DFT results

Experimentally, Li2ZnGeSe4 (Pc) has a band gap of 2.5 eV (powder, diffuse reflectance). DD-r²SCANH predicts that wurtz-kesterite Li2ZnGeSe4 has a calculated widest gap near the Fermi level of 3.409 eV and a calculated gap between filled and empty levels of 3.409 eV. HSE06 gives a neutral Rb vacancy (site 1 of 2) in Rb2KTlBr4 (P2/m) (32-atom cell) a calculated widest gap near the Fermi level of 3.888 eV, a net spin moment of the cell of 1 μB and a largest spin moment on one atom of 0.138 μB. r²SCAN-L gives a Bi substitutional on Zn (Bi_Zn) in ZnN6 (#5) (on 1 of 6 sublattice sites) a calculated widest gap near the Fermi level of 1.599 eV and a calculated gap between filled and empty levels of 1.222 eV. HSE03 predicts that Cs3RbAu2Sb2 (#6) has a calculated widest gap near the Fermi level of 1.467 eV and a calculated gap between filled and empty levels of 1.467 eV.